Calculated properties

Calculations on In₄Ga₃As₃Sb₄ in Cm with PET-OMat-S (machine-learned potential) (remark: without LO-TO splitting) yield an ω_max(Γ) of 220 cm⁻¹.
Experiment gives unstrained MgF2 (rutile, P42/mnm) a highest zone-centre phonon of 511.2 cm⁻¹ (single crystal, 300 K, Raman spectroscopy). With r²SCAN+D3(BJ), we obtain for rutile MgF₂ in P4₂/mnm ((001) plane strained biaxially by -3.6%, remaining dimensions unchanged) (remark: without LO-TO splitting) an ω_max(Γ) of 591 cm⁻¹.
Calculations on InGaSb2 in P3m1 with PBE (remark: without LO-TO splitting) yield an ω_max(Γ) of 194 cm⁻¹.
Experimentally, unstrained Te (P3221) has a highest zone-centre phonon of 142 cm⁻¹ (Raman). Calculations on Te-I ((0001) biaxial strain, ε = +1.6%) with PBE+D3 (remark: without LO-TO splitting) yield an ω_max(Γ) of 127 cm⁻¹.